We ran DFT-PBEsol on ScSbTi4O11 in Cm (remark: without LO-TO splitting) and found that its highest Γ-point phonon frequency is 916 cm⁻¹. When Zr2CAs in R3m (on the lattice of Ti2CAs) is calculated with rVV10, the D(E) averaged from about 0.2 eV below to about 0.2 eV above E_F is 0.572 states/eV per atom and the Fermi velocity averaged over the Fermi surface is 4.270 10⁵ m/s. When Rb2AuCl in R3m is calculated with PET-OMat-S (machine-learned potential), the lowest optical-branch frequency at the BZ center (negative for an imaginary mode) is 45.87 cm⁻¹. When Y3AlN in Pm-3m is calculated with DFT-HSE06, the D(E) averaged from about 0.2 eV below to about 0.2 eV above E_F is 0.352 states/eV per atom, the G_VRH is 73.68 GPa, the modulus of elasticity (Hill average) is 175.3 GPa, the C11 is 195.2 GPa, the C12 is 43.51 GPa and the C44 is 72.29 GPa. We ran DFT-HSE06 on BaAgO2 in Cmcm (on the lattice of BaRhO2) and found that its D(E) averaged from about 0.2 eV below to about 0.2 eV above E_F is 0.278 states/eV per atom. We ran B1WC on ZrTiGe2O8 in I-4 (remark: doubtful: it includes the strain energy of another functional's geometry) and found that its formation energy referenced to the I41/a phases of ZrGeO4 and TiGeO4 is 18.17 meV/atom. When LuAu5 in F-43m is calculated with MS1, the ΔH_f is -0.47 eV per atom. We ran DFT-PBEsol on Al5P2SbAs2 in C2 and found that its ΔH_f is -0.41 eV per atom. We ran DFT-r2SCAN on Cs2HgFBr3 in Immm and found that its one-third of the trace of the high-frequency dielectric tensor is 3.286 and its directionally averaged long-wavelength refractive index is 1.813. We ran DFT-HSE06 on In4BAs4Sb in R3m (remark: doubtful) and found that its computed minimum direct band gap is 0.306 eV. We ran DFT-HSE06 on η-Ti3N2 in R-3m and found that its atomic volume is 11.0 Å3/atom. When In2AlP2As in P3m1 is calculated with TASK, the m_e* is 0.14 m₀. We ran DFT-PBEsol on Al3Ga2As5 in Imm2 and found that its atomic volume is 22.8 Å3/atom. Experimentally, ZrB2 (P6/mmm) has a volume of 10.18 Å³/atom (diffraction). We ran DFT-HSE06 on AlB2-type zirconium diboride and found that its atomic volume is 10.2 Å3/atom. We ran PBEsol+SOC on Sr2GeTe2F2 in P-4m2 and found that its m_e* is 0.26 m₀. When HfSn3O8 in C2/m is calculated with HSEsol, the computed band-gap energy is 3.64 eV. We ran PET-MAD-S 1.6 (machine-learned potential) on BaMgCu2Al2 in P-3m1 and found that its lowest optical-branch frequency at the BZ center (negative for an imaginary mode) is 73.08 cm⁻¹. When Y3PdZn2 in P4/mmm is calculated with HISS, the lowest optical-branch frequency at the BZ center (negative for an imaginary mode) is 72.51 cm⁻¹. We ran HSEsol on TCNE in P2_1/c (at 2 GPa) and found that its computed minimum direct band gap is 2.771 eV. When Ga5Sb3Se3 in Pmm2 is calculated with DFT-PBEsol, the G_VRH is 18.58 GPa, the modulus of elasticity (Hill average) is 47.21 GPa, the polycrystalline Poisson's ratio ν (Hill average) is 0.271, the longitudinal wave speed c_L in a polycrystal is 3.375 km/s, the polycrystalline transverse sound velocity is 1.892 km/s and the elastic-constant Debye temperature T_D is 207.3 K. When Y2Ir2Cd in Immm is calculated with PET-OMat-S (machine-learned potential) (remark: without LO-TO splitting), the highest Γ-point phonon frequency is 185 cm⁻¹. We ran evGW0@r2SCAN on CdZn3Se3Te in R3m and found that its computed minimum direct band gap is 1.830 eV. We ran HISS on Hf2CuPd in Fm-3m and found that its computed band-gap energy is 0.00 eV. We ran DFT (LDA) on HfZr3Pt2 in P4mm and found that its computed band-gap energy is 0.00 eV. We ran DFT-PBEsol on CsZnSbBr4Cl2 in C2 and found that its one-third of the trace of the high-frequency dielectric tensor is 3.588 and its directionally averaged long-wavelength refractive index is 1.894. When Mg2Ge2PAs3 in C2 is calculated with LMBJ, the m_e* is 0.17 m₀. We ran LAK on Mn7Pd in Im-3m and found that its magnetic moment is 3.51 μB per atom. When CoBiS4 in C2/m is calculated with HSEsol, the computed band-gap energy is 0.00 eV. We ran DFT-HSE06 on K2CdThTe4 in P2/m and found that its computed band-gap energy is 1.55 eV. In the lab, Ag2O (Pn-3m) shows a volume of 17.98 Å³/atom (diffraction). We ran DFT-r2SCAN on Ag2O in Pnma and found that its atomic volume is 14.4 Å3/atom. When Hg2Al in P2_1/m is calculated with DFT-PBEsol, the atomic volume is 21.2 Å3/atom. When Sn2SeS3 in R-3m is calculated with DFT-HSE06, the computed band-gap energy is 1.63 eV.